Calculated properties

formula & space group & system & method & remark & result & observed \\
\hline
TiV$_5$Sn$_2$ & #115 & Ta$_{Ti}$ defect, 1/4 substitution & PET-MAD-S 1.6 (machine-learned potential) & - & substitution energy E$_{sub}$ 0.41 eV & - \\
Ag$_2$BiO$_3$ & #34 & - & DFT (r2SCAN) & - & calculated largest spacing between adjacent energy levels near the Fermi level 0.993 eV; calculated gap between the highest occupied and lowest unoccupied levels 0.968 eV & optical gap 1.25 eV (roughly, at an unstated temperature, by spectroscopic ellipsometry, on a polycrystal) \\
SnS & #129 & (001) facet, 17.2 Å thick film & DFT (r2SCAN) & - & ionization potential (IP) 4.65 eV & SnS (Pnma): ionisation energy 4.71 eV (single crystal, 300 K, XPS) \\
Al$_4$Co$_4$Ni$_4$Cu$_3$Ag & #71 & - & hybrid DFT (HSE06) & - & net magnetic moment μ 0.43 Bohr magnetons per atom & - \\
Zr$_2$Ni$_2$GeSb & #122 & (110) facet, 8.4 Å thick film & hybrid DFT (HSE06) & - & DOS near E$_F$ (about ±0.2 eV) 0.392 states/eV per atom & - \\
Zr$_2$Pt$_4$S$_6$AsSe$_5$ & #8 & near configuration & r²SCAN+D3(BJ) & doubtful: the result may have an error that comes from the set-up or the analysis & E$_{int}$ of the pair (< 0 for attraction) -0.233 eV & - \\
Ta$_{10}$CuPd & #2 & - & hybrid DFT (HSE06) & - & calculated E$_{gap}$ 0.00 eV & - \\
PdNi$_2$Sn & #123 & - & DFT (r2SCAN) & - & cell parameter a 3.849 angstrom; c 3.714 angstrom & - \\
TaMoN & #129 & La$_{Ta}$ defect, 25% La doping & r²SCAN+SOC & - & DOS near E$_F$ (about ±0.4 eV) 0.329 states/eV per atom & - \\
CsZnInP$_2$ & #12 & - & DFT (r2SCAN) & - & V/N 28.5 Å3/atom & - \\
Mn2NiO8 & P-3 & sheet, 1 layer & LDA+U & - & net magnetic moment μ 0.18 Bohr magnetons per atom & - \\
PtV$_2$Te$_6$ & - & Cl$_{Te}$ defect (next to 1 Pt and 2 V) in a sheet, 1/18 substitution & PET-OMat-S (machine-learned potential) & - & substitution energy E$_{sub}$ -0.95 eV & - \\
WV$_2$IrO$_8$ & #44 & (100) facet, 9.8 Å thick film & EV93 & - & net magnetic moment μ 0.14 Bohr magnetons per atom & - \\
KIBr$_2$ & #166 & - & DD-r²SCANH & - & calculated largest spacing between adjacent energy levels near the Fermi level 4.433 eV; calculated gap between the highest occupied and lowest unoccupied levels 4.433 eV & - \\
Ti$_3$Sn & #221 & Pt$_{Sn}$ defect, 11.1% Pt doping & DFT (r2SCAN) & - & cell parameter a 4.134 angstrom; average distance from the dopant site to its 12 nearest neighbors 2.875 angstrom; relative change in mean atomic volume -1.458 % & - \\
NiAuSn$_4$ & #14 & (001) facet, 9.9 Å thick film & DFT (PBEsol) & - & calculated E$_{gap}$ 0.00 eV & - \\
Ba$_2$Ag$_5$BiS$_6$ & #12 & P$_{S}$ defect (next to 1 Ag, 3 Ba and 2 Bi), 1/18 substitution & GAM & - & calculated largest spacing between adjacent energy levels near the Fermi level 1.871 eV; calculated gap between the highest occupied and lowest unoccupied levels 0.000 eV & - \\
FePtCu$_2$ & #119 & (100) facet, 5.5 Å thick film & DFT (PBEsol) & - & γ$_{surf}$ 2.15 J/m² & - \\
TiAl2 & I41/amd & Mo substituting for Al (next to 8 Al and 4 Ti), 1 in 16 & DFT (PBEsol) & - & substitution energy E$_{sub}$ 0.69 eV & - \\
CaCdC$_4$N$_4$S$_4$ & #5 & - & TASK & doubtful & electron effective mass m* 2.06 mₑ & - \\
Mg$_3$MoN$_3$ & #63 & (001) facet, 6.7 Å thick film & DFT (r2SCAN) & - & electron work function 3.40 eV & - \\
CrFeCoGa & #216 & (110) facet, 6.0 Å thick film & PBEsol+DMFT & - & largest lasting magnetic moment of any d shell in the paramagnetic regime 2.290 μB; max. instantaneous d moment 2.967 μB & - \\
Ga3AlN2Sb2 & P1 & neutral Sb vacancy (next to 2 Al, 2 Ga and 4 Sb), 32-atom cell, from the pure elements & DFT (r2SCAN) & - & defect formation energy 0.76 eV & - \\
wolframite-type InVO$_4$ & #13 & (001) facet, 4.9 Å thick film & hybrid DFT (HSE06) & - & calculated lowest direct band-gap energy E$_{dir}$ 4.337 eV & - \\
Y$_3$Sc$_2$AlPN$_5$ & #1 & distant pair & DFT (PBEsol) & - & E$_{int}$ of the pair (< 0 for attraction) 0.415 eV & - \\
MgGeO$_3$ ilmenite & - & - & SevenNet-0 (machine-learned potential) & - & V/N 10.1 Å3/atom & volume 9.67 Å³/atom (diffraction) \\
KGeTe$_3$ & #2 & (001) facet, 6.5 Å thick film & HSEsol+SOC & - & ionization potential (IP) 3.90 eV & - \\
HgTeSe$_2$ & #12 & atomically thin sheet, 2 monolayers & TPSS & - & electron affinity χ 4.07 eV & - \\
MgRuGa2 & P21/c & (010) surface, 11.1 Å film & DFT (PBEsol) & - & γ$_{surf}$ 1.70 J/m² & - \\
MnFe$_2$Ga & #225 & (110) facet, 6.0 Å thick film & DFT (r2SCAN) & not the ground state & DOS near E$_F$ (about ±0.2 eV) 0.742 states/eV per atom; degree of spin polarisation around E$_F$ -33.65 %; maximum local spin moment 3.170 μB & - \\
La$_3$Ir$_2$PtSn$_3$ & #157 & Ga$_{Sn}$ defect, 1/9 substitution & DFT (r2SCAN) & - & cell parameter a 7.523 angstrom; c 4.231 angstrom; average distance from the dopant site to its 4 nearest neighbors 2.811 angstrom; relative change in mean atomic volume -0.995 % & - \\
Sc4RuAg3 & P4/mmm & neutral Sc vacancy (13-fold site), 32-atom cell, from the pure elements & DFT (r2SCAN) & - & defect formation energy 3.36 eV & - \\